Calculated properties

The (101̄0) surface plane of CsCaBr₃ (cesium calcium bromide) in P6₃/mmc (20.0 Å film) was studied in PBE0@PBE, where its E_vac − E_VBM equals 7.33 eV.

ZnCdSn₂O₆ in Cm was studied in MACE-MPA-0 (machine-learned potential), where its volume per atom equals 13.6 Å3/atom.

The (110) surface of MgHfN2 in I-42d (5.1 Å film) was studied in optB88-vdW (remark: doubtful: it includes the strain energy of another functional's geometry), where its surface energy σ equals 2.01 J/m².

Within DFT (PBEsol), N substituting for O (site 3 of 5) in SiO2 in C2 (1 in 16) is found to have a total spin magnetic moment of the cell of 1 μ_B and a highest spin magnetic moment among all atomic sites of 0.537 μ_B.

Within PBE+D3(BJ), neutral arsenic on the germanium site (site 1 of 2) in a sheet of GeAsSe (24-atom cell) is found to have an E_vac − E_VBM of 4.20 eV.

The (111) surface plane of Co (cobalt) in Fm3̄m (10.0 Å film) was studied in DFT (PBEsol), where its work function Φ equals 5.18 eV. Experimentally, Co (fcc, Fm-3m) has a work function of 5 eV.

Within DFT (PBE), the (112̄0) surface plane of Zn₂SSe in R3m (3.9 Å film) is found to have an electron affinity (EA) of 3.22 eV.

A freestanding sheet of In₃Se₂S in Cm (2 layers) was studied in PBEsol+D3, where its E_vac − E_VBM equals 5.67 eV.

A neutral Se vacancy in EuY2Se4 in I-42d (28-atom cell, from the pure elements) was studied in PET-OMat-S (machine-learned potential), where its formation energy equals 3.56 eV.

C54 titanium digermanide in Fddd was studied in DFT (PBEsol), where its unit cell dimension a equals 4.992 Å, its lattice parameter b equals 8.526 Å, its c-axis lattice parameter equals 8.733 Å, its ρ_calc equals 6.902 g cm⁻³, its nearest-neighbor distance averaged over all atoms equals 2.609 Å and its shortest interatomic contact equals 2.609 Å. When TiGe2 (Fddd) is measured, a = 8.611, b = 5.031, c = 8.789 Å (powder XRD, on the paper's own axes) and the density is 6.69 g/cm³ (TiSi2 type, X-ray).

The (010) surface plane of Al₅InAs₆ in Cm (18.3 Å film) was studied in hybrid DFT (HSE06), where its computed min. direct gap equals 2.174 eV.

The (001) surface plane of B20 PtAl in P2₁3 (9.7 Å film) was studied in DFT (r2SCAN), where its work function Φ equals 4.52 eV.

Within DFT (PBEsol), a (110) film of ZrSiO4 (about 9 Å thick) is found to have an electron affinity (EA) of 3.57 eV.

A neutral nitrogen vacancy defect (site 1 of 2) in β-germanium nitride (28-atom cell, N-rich) was studied in MACE-MPA-0+D3(BJ) (machine-learned potential), where its formation energy equals 2.19 eV.

Within DFT (r2SCAN), iron at the gallium position in InGaP₂ in Pmn2₁ (1 in 8) is found to have a total spin magnetic moment of the cell of 5 μ_B and a highest spin magnetic moment among all atomic sites of 3.472 μ_B.

Within SevenNet-0 (machine-learned potential), a neutral scandium vacancy defect in ScAlN₂ in P3m1 (36-atom cell, from the pure elements) is found to have a formation energy of 8.56 eV.

Within DFT (r2SCAN), Cl substituting for C in Nb5C2N3 in P-6m2 (1 in 8) is found to have a substitution energy of -0.01 eV.

The (101̄0) surface plane of HfTa₂C₃ in P3̄m1 (5.5 Å film) was studied in DFT (PBEsol), where its computed bandgap equals 0.00 eV.

The (110) surface of TiHfCN in P4/mmm (8.9 Å film) was studied in DFT (PBE) (remark: doubtful: it includes the strain energy of another functional's geometry), where its surface energy σ equals 1.26 J/m².

The (10-10) surface of Pt2Si in P-62m (16.9 Å film) was studied in PET-OMAD-S (machine-learned potential), where its surface energy σ equals 1.77 J/m².

Zirconium at the hafnium position (3-fold site) in Hf₈C₅ in R3̄m (1 in 16) was studied in DFT (PBEsol), where its DOS within ~0.4 eV of EF equals 0.405 states/eV per atom.

Within DFT (PBEsol), magnesium at the aluminum position (site 1 of 2) in AlBN₂ in P3m1 (under -2% of biaxial strain in the (0001) plane (on the ordered crystal's own axes), 1 in 8) is found to have a unit cell dimension a of 2.785 Å, a c-axis lattice parameter of 9.527 Å, a ⟨d⟩ from the doped site to its 4 NNs of 1.921 Å and a ΔV_atom/V_atom of 1.244 %.

Within HSE06@PBE, a sheet of Ga2TeSe in P63mc (4 layers) (remark: doubtful) is found to have an E_vac − E_VBM of 5.72 eV.

Within DFT (LDA), a neutral silicon self-interstitial in GeSi₄ in R3m (40-atom cell, Si-rich) (remark: doubtful: it includes the strain energy of another functional's geometry) is found to have a formation energy of 3.12 eV.